Nd3CuSnS7 [P63] by hybrid DFT (HSE06) => mean atomic volume 22.7 Å^3/atom
Heusler SnFeRu2 by DFT (r2SCAN) => mean atomic volume 14.8 Å^3/atom; vs experiment: volume 14.91 Å³/atom (diffraction)
AgIn3As2Te2 [P-4m2] by HSE06+D3 => mean atomic volume 29.7 Å^3/atom
CaZrS3O12 [R3c] by hybrid DFT (HSE06) => mean atomic volume 16.2 Å^3/atom
SnMnCaO4 [Pmc2_1] by r²SCAN+U => mean atomic volume 12.0 Å^3/atom
ordered PdSe0.5S0.5 [P-4m2] by DFT (r2SCAN) => mean atomic volume 20.3 Å^3/atom
calcium orthostannate [Fd-3m] by hybrid DFT (HSE06) => mean atomic volume 14.3 Å^3/atom; vs experiment: Ca2SnO4 (Pbam): volume 13.02 Å³/atom (diffraction)
Ru2Mg3La3 [C2/m] by DFT (r2SCAN) => mean atomic volume 25.8 Å^3/atom
La4As2Br3 [P-3m1] by optB86b-vdW => mean atomic volume 30.6 Å^3/atom
Ag24S8ClF7 [R3] by DFT (r2SCAN) => mean atomic volume 19.1 Å^3/atom
IrScSb [F-43m] by r²SCAN+rVV10 => mean atomic volume 20.7 Å^3/atom
InCuTeS [I2_12_12_1] by DFT (r2SCAN) => mean atomic volume 25.5 Å^3/atom
Al3Ti4 [P6/mmm] by DFT (r2SCAN) => mean atomic volume 16.2 Å^3/atom
NiZr2Hf8Sb5 [I422] by DFT (r2SCAN) => mean atomic volume 20.8 Å^3/atom
In5AgSe8 [P-42m] by r²SCAN+rVV10 => mean atomic volume 28.2 Å^3/atom; vs experiment: volume 27.86 Å³/atom (diffraction)
Cd3PCl3 [P-3m1] by r²SCAN+rVV10 => mean atomic volume 25.6 Å^3/atom; vs experiment: volume 25.71 Å³/atom (diffraction)
ScBiSe3 [R3m] by vdW-DF3-opt2 => mean atomic volume 26.1 Å^3/atom
PdNa2F5 [C2/c] by r²SCAN+rVV10 => mean atomic volume 13.7 Å^3/atom
CrV5 [Cmmm] by DFT (r2SCAN) => mean atomic volume 13.0 Å^3/atom
Zn2HgSe3 [Cc] by r²SCAN+rVV10 => mean atomic volume 24.4 Å^3/atom
RuCd31Se32 [P1] by DFT (r2SCAN) => mean atomic volume 22.9 Å^3/atom
Hf3N [R-3c] by r²SCAN+rVV10 => mean atomic volume 17.2 Å^3/atom
CuRuNiSi [F-43m] by DFT (r2SCAN) => mean atomic volume 11.7 Å^3/atom
Ru5TaSc2Si2 [P4/mbm] by r²SCAN+rVV10 => mean atomic volume 15.1 Å^3/atom
NbB3 [C2/c] by DFT (PBEsol) => mean atomic volume 8.5 Å^3/atom
Fe4U3Ge4 [Immm] by DFT (r2SCAN) => mean atomic volume 17.7 Å^3/atom
ScBiO4 [P2/c] by hybrid DFT (HSE06) => mean atomic volume 12.5 Å^3/atom
W8Cu4Y3AsO32 [C2], nonmagnetic calculation by hybrid DFT (HSE06) => mean atomic volume 12.3 Å^3/atom
Hg8Zn3FeSe12 [P1] by r²SCAN+rVV10 => mean atomic volume 26.6 Å^3/atom
RuSr [Pm-3m], nonmagnetic calculation by DFT (r2SCAN) => mean atomic volume 22.8 Å^3/atom
chalcopyrite AgAlSe2 [I-42d] by r²SCAN+rVV10 => mean atomic volume 24.3 Å^3/atom; vs experiment: volume 23.83 Å³/atom (diffraction)
Zn8Ge8Te8SO47 [P1] by PBE0 => mean atomic volume 11.0 Å^3/atom